Computed values

Q: What does DFT-PBEsol give for HfGeSi₂O₈ (I4̄m2) ((001) plane strained biaxially by -1%)?
A: The CBM effective mass is 0.37 m₀.

Q: What does DFT (r2SCAN) give for Al₃AsSe₃ (R3m)?
A: The enthalpy of formation is -0.03 eV/atom.

Task: estimate the DFT-PBEsol result for Na₃AgH₄O₄ (Cm).
Answer: calculated energy gap 1.03 eV

Task: estimate the DFT-PBEsol result for a 2D form of ZrSe₂ (in-plane uniaxial ε = +6%, ⊥ shortest lattice translation).
Answer: VBM depth below vacuum 5.54 eV

Q: What does PET-OMAD-S (machine-learned potential) give for Au₅Bi (R32) (remark: without LO-TO splitting)?
A: The highest optical phonon frequency at Γ is 127 cm-1.

Task: estimate the WC result for InGaAl2O6 (P-3m1).
Answer: CBM effective mass 0.28 m₀

Task: estimate the DFT-PBE result for a sheet of SnTe2.
Answer: WF 5.12 eV

Task: estimate the HSE06@PBE result for WSeTe (P-6m2).
Answer: calculated energy gap 1.14 eV

Q: What does BLYP give for SiO₂ (Fddd) ((001) plane strained biaxially by +0.5%)?
A: The calculated smallest valence-to-conduction band gap at the same k-point is 5.483 eV.
Experiment gives unstrained SiO2 (P42/mnm) an optical gap of 8.75 eV (single crystal, 290 K, optical absorption threshold).

Q: What does MACE-MPA-0+D3(BJ) (machine-learned potential) give for BaAl₂HfO₆ (Imm2)?
A: The lowest zone-centre optic mode frequency (negative when imaginary) is -185.3 cm-1.

Q: What does DFT-PBE give for CaZrO₃ (Cm) ((010) plane strained biaxially by -0.8%)?
A: The CBM effective mass is 1.20 m₀.

Q: What does DFT-PBEsol give for cubic Ag2O (Pn-3m) (remark: without LO-TO splitting)?
A: The highest optical phonon frequency at Γ is 566 cm-1.
Experimentally, it has a highest zone-centre phonon of 540 cm⁻¹ (powder, 300 K, far-infrared absorption).

Task: estimate the PW91 result for a 2D form of PtSe₂ (in-plane uniaxial ε = -2.4%, ⊥ shortest lattice translation).
Answer: hole effective mass mh* harmonically averaged over directions 1.664 m₀

Q: What does MACE-MPA-0 (machine-learned potential) give for LiYCu₄ (F4̄3m)?
A: The bulk elastic modulus is 73 GPa.

Task: estimate the DFT-PBE result for Y₂Sc₄InN₇ (R3m) ((112̄0) plane strained biaxially by +2%) (remark: doubtful: the gap is so narrow that the bands may be inverted).
Answer: hole effective mass mh* harmonically averaged over directions 0.423 m₀

Task: estimate the rev-vdW-DF2 result for Hf₃ZrSe₈ (P1̄) (remark: doubtful: it includes the strain energy of another functional's geometry).
Answer: enthalpy of formation -1.35 eV/atom

Q: What does SevenNet-0 (machine-learned potential) give for MgZrO3 (P4mm)?
A: The mean atomic volume is 14.7 Å^3/atom.

Task: estimate the PET-MAD-S 1.6 (machine-learned potential) result for CuZr (R3̄m) (remark: doubtful: it relaxed to a cell whose proportions differ from the given one's by over 8%).
Answer: mean atomic volume 18.0 Å^3/atom

Q: What does DFT-PBE give for fluorite-type CoSi₂ (+1.5% shear, axes [001] and [110])?
A: The average nearest-neighbor distance ⟨dNN⟩ is 2.314 Å, the distance from cobalt to the closest atom in its first coordination shell is 2.314 Å and the longest Co bond length in the first coordination shell is 2.327 Å.

Q: What does rSCAN give for Sr₂MnO₃Cl (P4/nmm) (NSP calculation)?
A: The DOS near EF (about ±0.4 eV) is 0.686 states/eV per atom.

Q: What does RPBE give for Fe₃CoB₄ (Pm)?
A: The total magnetic moment per atom is 0.45 μB/atom.

Q: What does DFT-PBEsol give for CsLuS₂ (P6₃/mmc) ((0001) plane strained biaxially by -1.5%)?
A: The ε⊥ (normal to the (0001) plane) is 0.799 %.

Q: What does DFT-PBE give for KBiGe2P4 (I-4)?
A: The calculated smallest valence-to-conduction band gap at the same k-point is 0.511 eV.

Task: estimate the PET-OMAD-S (machine-learned potential) result for Al₂InN₃ (Immm).
Answer: enthalpy of formation -0.71 eV/atom